Calculated properties

Crystal, Symmetry, Case, Functional, Remark, Result, experiment
Tl3Y2LaS3TeSe2, Cm, -, DFT-r2SCAN, -, direction-averaged hole mass m_h (harmonic mean) 0.399 mₑ; max. Γ phonon freq. (computed cell) 232.3 cm⁻¹; energy relative to the composition-weighted average of La3Tl3S3TeSe2 and Y3Tl3S3TeSe2 in their Cm forms 5.905 meV per atom, -
IrTlCs2Cl6, Fm-3m, -, vdW-DF-cx, -, ΔE_f -1.63 eV/atom, -
TaCoRh, C2/m, "-1.5% biaxial strain in the (001) plane, other dimensions held", DFT-PBEsol, -, N(E) within ~0.2 eV of E_F 0.736 states/eV per atom; strain energy 12.35 meV per atom; mean in-plane stress (negative in compression) -10.14 GPa, -
CuCdSr2, R3m, -, MACE-MPA-0 (machine-learned potential), -, lowest zone-center optical phonon frequency (negative if imaginary) 71.80 cm⁻¹, -
InGa2PAs2, I-4m2, -, DFT-r2SCAN, -, effective mass of electrons 0.06 mₑ, -
NbO2, R3m, -, optPBE-vdW, -, cell volume per atom 12.8 Å^3/atom, NbO2 (I41/a): volume = 11.69 Å³/atom (diffraction)
SbAsV2O8, P2, -, DFT-PBEsol, -, ΔE_f -1.90 eV/atom, -
HgBa2O3, R-3m, -, DFT-r2SCAN, doubtful: two programs disagree under PBEsol, effective mass of electrons 0.83 mₑ, -
Ru2ScGeP, I4mm, using the LaRu2GeP cell parameters, PET-MAD-S 1.6 (machine-learned potential), -, lowest zone-center optical phonon frequency (negative if imaginary) 48.50 cm⁻¹, -
Mg3Cu2In, P4/mmm, -, PET-OMAD-S (machine-learned potential), -, ΔE_f -0.08 eV/atom, -
Pd3Ta2, Fmmm, -, DFT-PBEsol, -, N(E) within ~0.4 eV of E_F 0.676 states/eV per atom, -
Cu3GeS4, I-42m, using the Ag3GeS4 cell parameters, DFT-r2SCAN, doubtful, "phonon contribution to the basal-plane electrical resistivity at 300 K 121.2 μΩ·cm; ρ_c (phonon-limited, 300 K) 135.3 μΩ·cm; electron-phonon coupling constant λ 0.604; electron mean free path (EMFP) at 300 K 2.511 nm", -
HfMg2S3O, Cm, -, TM, doubtful, effective mass of electrons 0.59 mₑ, -
NaRuF6, P312, -, DFT (LDA), doubtful, effective mass of electrons 5.93 mₑ, -
CdMgTe2, R3m, -2% uniaxial deformation along [0001], DFT-HSE06, -, "computed smallest valence-to-conduction band gap at the same k-point 2.140 eV; strain energy 2.134 meV per atom; σ (uniaxial, tension positive) -0.974 GPa", -
CdRuCaH6, Cm, -, DFT-r2SCAN, doubtful, effective mass of electrons 0.76 mₑ, -